We ran SevenNet-l3i5 (machine-learned potential) on BaLiTeF in P4/nmm, tetragonal and found that its bulk modulus is 32 GPa. When potassium lutetium sulfide (KLuS2) in R-3m, rhombohedral is calculated with PET-MAD-S 1.6+D3(BJ) (machine-learned potential), the bulk modulus is 51 GPa. We ran MACE-MPA-0 (machine-learned potential) on VCo3GeSi3 in R3, rhombohedral and found that its bulk modulus is 194 GPa. We ran PET-OMat-S (machine-learned potential) on MoRuSi in F-43m and found that its bulk modulus is 216 GPa. When iron nickel boride (FeNiB) in Cm, monoclinic is calculated with MACE-MPA-0 (machine-learned potential), the bulk modulus is 227 GPa. When ReSSe in R3m, rhombohedral is calculated with optB88-vdW, the bulk modulus is 44 GPa. When wurtzite InP in P63mc is calculated with r²SCAN, the bulk modulus is 68 GPa. In experiments on InP (cubic, F-43m), the bulk modulus is 71 GPa. We ran revPBE on rock-salt VN (remark: doubtful: the cell's symmetry or starting geometry may have kept it from a lower structure) and found that its bulk modulus is 303 GPa. In experiments on VN (Fm-3m), the bulk modulus is 268 GPa (single crystal, film, Voigt-Reuss-Hill average of measured single-crystal elastic constants). We ran PET-OMat-S (machine-learned potential) on ordered InP0.5As0.5 in Pmn21, orthorhombic and found that its bulk modulus is 53 GPa. When PdCuSn8 intermetallic in C222, orthorhombic is calculated with MACE-MPA-0 (machine-learned potential), the bulk modulus is 51 GPa. When ordered CuSn0.5Ge0.5O3 in R3, rhombohedral is calculated with MACE-MPA-0 (machine-learned potential), the bulk modulus is 176 GPa. We ran GFN1-xTB (tight binding) on Ge3Si in P-4m2 and found that its bulk modulus is 73 GPa. We ran PET-OMAD-S (machine-learned potential) on Sr2H2ClBr in P4mm and found that its bulk modulus is 37 GPa. We ran MACE-MPA-0 (machine-learned potential) on TaWRu intermetallic in Amm2, orthorhombic and found that its bulk modulus is 266 GPa. When barium tin zirconium oxide (Ba2SnZrO6) in P4/mmm, tetragonal is calculated with SevenNet-l3i5 (machine-learned potential), the bulk modulus is 145 GPa. We ran GGA-PBEsol on hawleyite (CdS) and found that its bulk modulus is 61 GPa. Measurements on CdS (P63mc) find a bulk modulus of 62 GPa. When CuPt-ordered GaAlAs2 in R3m is calculated with r²SCAN, the bulk modulus is 74 GPa. When bcc Ti is calculated with SevenNet-0 (machine-learned potential), the bulk modulus is 93 GPa. In the lab, it shows a bulk modulus of 89.6 GPa (β, adiabatic, just above the transformation temperature to the β-phase). When copper tin oxide (CuSnO2) in P4mm, tetragonal is calculated with DFT-LDA (remark: doubtful: it relaxed to a cell whose proportions differ from the given one's by over 8%), the bulk modulus is 60 GPa. When barium iron niobium oxide (Ba2FeNbO6) in P4/mmm, tetragonal is calculated with PET-OMat-S (machine-learned potential) (remark: not the ground state), the bulk modulus is 139 GPa. We ran SevenNet-l3i5 (machine-learned potential) on lithium tantalum oxide (LiTaO3) in P4/mbm, tetragonal and found that its bulk modulus is 148 GPa. Experiment gives LiTaO3 (trigonal, R3c) a bulk modulus of 126.36 GPa (298 K, adiabatic, Hill average of single-crystal elastic constants). We ran DFT-LDA on Mo in Im-3m and found that its bulk modulus is 294 GPa. Experimentally, it has a bulk modulus of 271 GPa. When Ga2InP2As in Imm2 is calculated with GFN1-xTB (tight binding), the bulk modulus is 68 GPa. When Ga3AgSn in R3m is calculated with PET-OMat-S (machine-learned potential) (remark: doubtful: it relaxed to a cell whose proportions differ from the given one's by over 8%), the bulk modulus is 49 GPa.